Calculated properties

Within HSE06 hybrid DFT, orthorhombic AgGaS2 (010) (4.0 Å film) is found to have a mean distance to the nearest neighbour of 2.252 Å, a distance between the film's outermost nuclei of 3.095 Å and a shortest distance between two atoms of 2.160 Å.
Within BEEF-vdW, a neutral Bi monovacancy (site 2 of 2) in ordered Sc2As0.5Sb0.5Bi [P2/m, No. 10] (32-atom cell) is found to have a density of states within about 0.4 eV of the Fermi level of 0.349 states/eV per atom.
Within PET-OMat-S (machine-learned potential), V3W3Cr2 [Immm] is found to have an energy of formation of 0.0 eV per atom.
ordered Mg0.1Cd0.1Hg0.8S0.8Se0.2 [C2, No. 5] was studied in DFT (PBEsol), where its volume equals 26 Å³ per atom.
InS [C2/m, No. 12] was studied in MACE-MPA-0+D3(BJ) (machine-learned potential), where its volume equals 27 Å³ per atom. In the lab, InS (Pnnm) shows a volume of 23.29 Å³/atom (diffraction).
Within SevenNet-0 (machine-learned potential), Bi3Se3O [P6_3/m, No. 176] is found to have a volume of 29 Å³ per atom.
Within r2SCAN meta-GGA, Sr4S3 [R-3m, No. 166] is found to have an energy of formation of -2.1 eV per atom.
The (110) surface of MgHfPtZn [F-43m] (9.1 Å film) was studied in SCAN+rVV10, where its work function equals 4.3 eV.
Within r²SCAN+D3(BJ), a neutral S monovacancy (site 4 of 4) in CsIn5S8 [C2/m, No. 12] (28-atom cell, from the pure elements) is found to have a defect formation energy of 2.6 eV.
Within r²SCAN+SOC, a neutral S monovacancy (next to 2 Hf and 1 Sn) in SnHf2MoS8 [C2/m, No. 12] (24-atom cell, from the pure elements) (remark: doubtful: it includes the strain energy of another functional's geometry) is found to have a defect formation energy of 2.1 eV.
A Sn dopant on a P site in montebrasite (LiHAlPO5) (1 in 4) was studied in r²SCAN+D3(BJ), where its net spin moment of the cell equals 1 μB and its largest spin moment on one atom equals 0.747 μB.
Within HSE06 hybrid DFT, Hf substituting for Ti in ZrTi2N [Cmmm] (1 in 18) is found to have a substitution energy of 0.3 eV.